Computed values

r2SCAN+rVV10 predicts that layered perovskite calcium pyroniobate (P21) has a heat of formation of -3.25 eV/atom. When it is measured, the formation enthalpy is -3346 kJ/mol (298.15 K).
BEEF-vdW predicts that PbUO4 (lead uranate) (R-3m) has a heat of formation of -2.47 eV/atom.
r2SCAN+rVV10 predicts that Sb2O3 (Ama2) has a heat of formation of -1.42 eV/atom. In experiments on Sb2O3 (cubic, Fd-3m), the formation enthalpy is -711.3 kJ/mol, or -1.474 eV/atom (298 K).
r2SCAN+rVV10 gives TlPbCl3 (Cmcm) a heat of formation of -1.34 eV/atom.
r²SCAN gives AcAu3 (Fm-3m) a heat of formation of -0.68 eV/atom.
r²SCAN predicts that CdMgPd2 (P4/mmm) has a heat of formation of -0.59 eV/atom.
r²SCAN predicts that GaO8P2Sb (P1) has a heat of formation of -2.14 eV/atom.
r²SCAN predicts that BaMo2N4 (P-62c) has a heat of formation of -0.71 eV/atom.
r2SCAN+rVV10 predicts that CsCuMgTe2 (P3m1) has a heat of formation of -0.82 eV/atom.
r²SCAN gives Rb2Cd3O4 (C2/c) a heat of formation of -1.25 eV/atom.
r²SCAN gives C2LiLuN4 (C2/m) a heat of formation of -0.86 eV/atom.
r2SCAN+D4 predicts that BiCl2O2Y (P4/nmm) has a heat of formation of -2.48 eV/atom.